Calculated properties

Formula & Symmetry & Theory & Volume [Å³/atom] & expt. \\
\hline
orthorhombic holmium aluminum germanide (HoAlGe) & Cmcm, No. 63 & rev-vdW-DF2 & 20 & - \\
Sr2AlSi3 & Imm2 & r2SCAN meta-GGA & 23 & - \\
tetragonal sodium mercury tin sulfide (Na2HgSnS4) & I-4, No. 82 & HSEsol & 26 & - \\
tetragonal GeSbZr & P4/nmm, No. 129 & r2SCAN meta-GGA & 21 & - \\
YCrO4 & I41/amd & r²SCANh & 13 & volume 13.17 Å³/atom (diffraction) \\
Ta2Te & P4/nmm & vdW-DF3-opt2 & 21 & - \\
orthorhombic GeK4Se4 & Pnma, No. 62 & r²SCAN+rVV10 & 34 & - \\
orthorhombic lead zirconium titanium oxide (Pb5Zr2Ti3O15) & Pmm2, No. 25 & r²SCANh & 14 & - \\
orthorhombic intermetallic CaCu6In6 & Immm, No. 71 & r2SCAN meta-GGA & 18 & - \\
α-PbO2-type F2Zn & - & r2SCAN meta-GGA & 11 & F2Zn (P42/mnm): volume 11.55 Å³/atom (diffraction) \\
Hg2In2S & R-3m & r2SCAN meta-GGA & 25 & - \\
monoclinic HKO & P21/c, No. 14 & optB86b-vdW & 13 & volume 14.04 Å³/atom (diffraction) \\